Simulation summary

Experimentally, AlN (F-43m) has a static permittivity of 8.07 (film, from the ellipsometric dielectric function). cubic AlN (F-43m) was studied in DFT (PBEsol), where its total (electronic + ionic) dielectric constant equals 8.
Within DFT (r2SCAN), ordered Ge0.5Si0.5O2 (Cmmm) (+3% shear strain between [001] and [010]) is found to have a total (electronic + ionic) dielectric constant of 12.
Within PBE+D3(BJ), AlPS4 (P-42c) is found to have a total (electronic + ionic) dielectric constant of 6.
When MgO4W (P2/c) is measured, the static permittivity is 18 (298 K, eps22 component, 5-500 kHz). Within DFT (PBEsol), wolframite-type MgO4W (P2/c) is found to have a total (electronic + ionic) dielectric constant of 14.
chalcopyrite ZnSiAs2 (I-42d) (-3% biaxial strain in the (100) plane, other dimensions held) was studied in DFT (PBEsol) (remark: doubtful), where its total (electronic + ionic) dielectric constant equals 14.
FHSr (F-43m) (-1.5% biaxial strain in the (001) plane) was studied in DFT (PBEsol), where its total (electronic + ionic) dielectric constant equals 8.
Within PBE+D3(BJ), ordered W0.5Mo0.5S2 (P-6m2) is found to have a total (electronic + ionic) dielectric constant of 12.
Experimentally, C (diamond, Fd-3m) has a static permittivity of 5.5 (undoped). cubic diamond (C) (+1.5% biaxial strain in the (001) plane) was studied in r²SCAN+D3(BJ)-ATM, where its total (electronic + ionic) dielectric constant equals 6.